Calculated properties

formula & symmetry & system & experiment & theory & remark & result \\
\hline
tetragonal PtS & - & uniaxially strained by -1.5% along [100], zero transverse strain & - & GFN1-xTB (tight binding) & without LO-TO splitting & highest phonon wavenumber at q = 0 (without LO–TO splitting) 378 cm-1 \\
YAu$_5$ & P6/mmm & - & - & vdW-DF-cx & - & near-Fermi-level density of states (DOS, window half-width ≈ 0.2 eV) 0.417 states/eV per atom \\
Si$_7$Ge$_5$P$_{16}$ & P1 & - & - & r2SCAN+D3(BJ)-ATM & doubtful: it includes the strain energy of another functional's geometry & E$_f$ 0.04 eV per atom \\
GeSi3 & P-6m2 & -3% biaxial strain in the (0001) plane, other dimensions held & - & SOGGA11-X & - & theoretical direct band gap 3.631 eV \\
InAl$_2$P$_2$As & Cm & - & - & PET-OMAD-S (machine-learned potential) & - & modulus of rigidity (Hill average) 34.79 GPa; E$_{Hill}$ 89.83 GPa; Voigt-Reuss-Hill Poisson ratio ν$_{VRH}$ 0.291; empirically estimated Vickers hardness 5.253 GPa; longitudinal wave speed c$_L$ in a polycrystal 5.634 km/s; polycrystalline transverse sound velocity 3.059 km/s \\
V$_3$Mo$_3$Sb$_2$ & R32 & - & - & PET-OMat-S (machine-learned potential) & - & lowest optical phonon frequency at Γ (imaginary shown as negative) 116.5 cm-1 \\
TaVMo$_2$ & C2/m & - & - & r2SCAN & - & electron-phonon mass enhancement parameter λ 0.416; electronic mean free path at T = 300 K 9.113 nm \\
TaNb$_2$Au$_6$ & R-3m & pressure: 6 GPa & - & PET-MAD-S 1.6 (machine-learned potential) & without LO-TO splitting & highest phonon wavenumber at q = 0 (without LO–TO splitting) 206 cm-1 \\
Zn & Fm-3m & - & - & MN15-L & - & near-Fermi-level density of states (DOS, window half-width ≈ 0.2 eV) 0.297 states/eV per atom; ⟨v$_F$⟩ 14.10 10⁵ m/s \\
LuOH & R-3m & - & - & PBEsol & - & cell volume per atom 11.5 Å³/atom \\
TaNiSi & C2/m & - & - & PBEsol & - & cell volume per atom 13.2 Å³/atom \\
Zr2TiCu & P4/mmm & +3% biaxial strain in the (100) plane, other dimensions held & - & PBEsol & - & near-Fermi-level density of states (DOS, window half-width ≈ 0.2 eV) 0.844 states/eV per atom; ⟨v$_F$⟩ 2.764 10⁵ m/s; total energy per atom referenced to zero strain 25.93 meV atom⁻¹; avg. in-plane stress (+ = tension) 7.146 GPa \\
InGaZnO$_4$ & R3m & - & - & SevenNet-0 (machine-learned potential) & - & cell volume per atom 12.2 Å³/atom \\
TaC & P-62m & - & - & PBEsol & - & near-Fermi-level density of states (DOS, window half-width ≈ 0.2 eV) 0.600 states/eV per atom \\
CaInAlCl6 & P312 & - & - & HISS & - & elastic tensor component C$_{44}$ 6.27 GPa; largest normal-mode wavenumber at the simulation cell's Brillouin-zone center 347.1 cm-1; Voigt-Reuss-Hill Poisson ratio ν$_{VRH}$ 0.338; longitudinal wave speed c$_L$ in a polycrystal 3.332 km/s; polycrystalline transverse sound velocity 1.650 km/s; Debye temperature from elastic wave velocities 177.9 K \\
CdSrO2 & Pnma & on the lattice of SrZnO2 & - & DD-RSH-CAM & - & theoretical direct band gap 3.419 eV \\
PdAgCu & P3m1 & - & - & AM05 & - & theoretical E$_g$ 0.00 eV \\
SnBi$_4$S$_7$ & P-3m1 & uniaxially strained by +2.4% along [11-20], zero transverse strain & - & LDA & - & theoretical E$_g$ 0.38 eV \\
Eu$_2$Ag$_6$AlGa$_3$ & P-6m2 & - & - & PBEsol & - & net spin moment 1.18 μB per atom \\
CaMg$_2$Sb$_2$ & P-3m1 & biaxial ε$_∥$ = +3%, (0001) plane & - & GLLB-SC & - & theoretical direct band gap 1.768 eV \\
Pd2Cu3 & C2/m & - & - & MACE-MPA-0 (machine-learned potential) & - & E$_f$ -0.11 eV per atom \\
CuAu-ordered CuInS2 & P-4m2 & -1.5% biaxial strain in the (110) plane & unstrained CuInS2 (I-42d): volume 21.22 Å³/atom (diffraction) & revTPSS & - & cell volume per atom 21.2 Å³/atom \\
TiRhAl & P6$_3$/mmc & - & - & HSE06 & - & theoretical E$_g$ 0.00 eV \\
Ni$_6$BiSb & Cmmm & - & - & vdW-DF3-opt2 & - & cell volume per atom 13.2 Å³/atom \\